| formula | space group | case | method | mean atomic volume [Å³/atom] | measured |
|---|---|---|---|---|---|
| SnGeSe4 | P-3m1 | +2.4% uniaxial strain along [0001] | rev-vdW-DF2 | 24.8 | - |
| 4H-Ge | P63/mmc | at 3 GPa | SevenNet-0 (machine-learned potential) | 22.5 | Ge (Fd-3m) at ambient pressure: volume 22.64 Å³/atom (298 K, diffraction) |
| B1 silver fluoride | - | - | MACE-MPA-0 (machine-learned potential) | 16.0 | volume 14.89 Å³/atom (diffraction) |
| Sc3InGaN5 | Cm | -2.4% biaxial strain in the (001) plane | PET-OMat-S (machine-learned potential) | 11.3 | - |
| trigonal La2YLuO6 | P3m1, no. 156 | (0001) in-plane biaxial strain of -2% | SevenNet-l3i5 (machine-learned potential) | 14.7 | - |
| Zr2Ir3Pt3B2 | P4mm | - | DFT-PBE | 15.1 | - |
| Sr4Fe4O11 | Cmmm | - | MACE-MPA-0 (machine-learned potential) | 12.8 | volume 12.17 Å³/atom (diffraction) |
| Ru2Cu5Al5 | R3 | +2% biaxial strain in the (0001) plane | DFT-PBE | 13.9 | - |
| tetragonal Mn3BN3 | P4/mmm, no. 123 | - | PET-OMat-S (machine-learned potential) | 9.3 | - |
| tetragonal ZrOS | P4/nmm | - | DFT (r2SCAN) | 13.8 | ZrOS (P213): volume 15.40 Å³/atom (diffraction) |
| trigonal CdHgZn2Se4 | P3m1, no. 156 | (11-20) in-plane biaxial strain of -1% | MACE-MPA-0 (machine-learned potential) | 26.8 | - |
| CoNiAl3 | R3m | -3% biaxial strain in the (0001) plane | EAM (force field) | 12.6 | - |